DFT results

CoIrGe2 [Pmc21], lattice parameters set to RuIrGe2 values / HSE06 / magnetic moment: 0.25 μ_B/atom
β-TeO3, at 4 GPa / LDA / volume per atom: 10.7 Å³/atom [measured: TeO3 (R-3c) at ambient pressure: volume 11.35 Å³/atom (diffraction)]